Simulation summary

Compound & Symmetry & Case & Functional & Remark & Result & expt. \\
\hline
BaCaAg2Te2F2 & P4mm & - & HSE06 & - & calculated minimum vertical band gap 2.203 eV & - \\
In4Sb3Se & Pmm2 & - & LDA & - & mean atomic volume 26 A^3/atom & - \\
ScAgZnSn & Pmmm & - & LAK & - & enthalpy of formation -0.2 eV/atom & - \\
Al2In2N2PAs & Pmm2 & - & PBEsol & - & electronic density of states near the Fermi level (within about 0.2 eV) 0.241 states/eV per atom & - \\
TiPtPd & P4/nmm & - & PBEsol & without LO-TO splitting & maximum zone-center phonon frequency (no LO-TO splitting) 249 1/cm & - \\
Sn4SSeTe2 & R3m & +2.4% (11-20) biaxial strain & revPBE0 & doubtful: the cells may differ in a second way, such as a distortion that only some of them made, so their differences needn't come from the stated change & calculated band gap Eg 1.0 eV & - \\
GaB2P3 & P3m1 & - & r2SCANh & - & mean atomic volume 14 A^3/atom & - \\
Cr3Co4Ge2 & P-3m1 & - & HISS & doubtful: the cell isn't fully relaxed & mean atomic volume 13 A^3/atom & - \\
Mg2Zn3CdSe4Te2 & P1 & - & DD-RSH-CAM+SOC & - & calculated minimum vertical band gap 2.499 eV & - \\
Ti2HfBi & P4/mmm & constrained to the Ti2TaBi lattice & r2SCAN & without LO-TO splitting & maximum zone-center phonon frequency (no LO-TO splitting) 236 1/cm & - \\
Be3MgSeTe3 & R3m & uniaxially strained by -2.4% along [0001] & RS-DDH & - & calculated band gap Eg 2.6 eV & - \\
ZrCu2Zn & Fm-3m & - & PBEsol & - & mean atomic volume 14 A^3/atom & volume 14.75 Å³/atom (diffraction) \\